Zn3CdSe4 in P-43m / HSE06 hybrid DFT / heat of formation -0.83 eV per atom
Rb2PtC2 in P-3m1 / r2SCAN meta-GGA / crystal density 4.93 g/cc / energy relative to competing phases -50 meV per atom / E_coh per atom 4.64 eV per atom
BaPd2In2 in P21/m / r²SCAN+rVV10 / total magnetic moment per atom 0.00 Bohr magnetons per atom
hexagonal HfB2 / r²SCAN+rVV10 / cell volume per atom 9.8 Å³ per atom [measured: volume = 9.90 Å³/atom (diffraction)]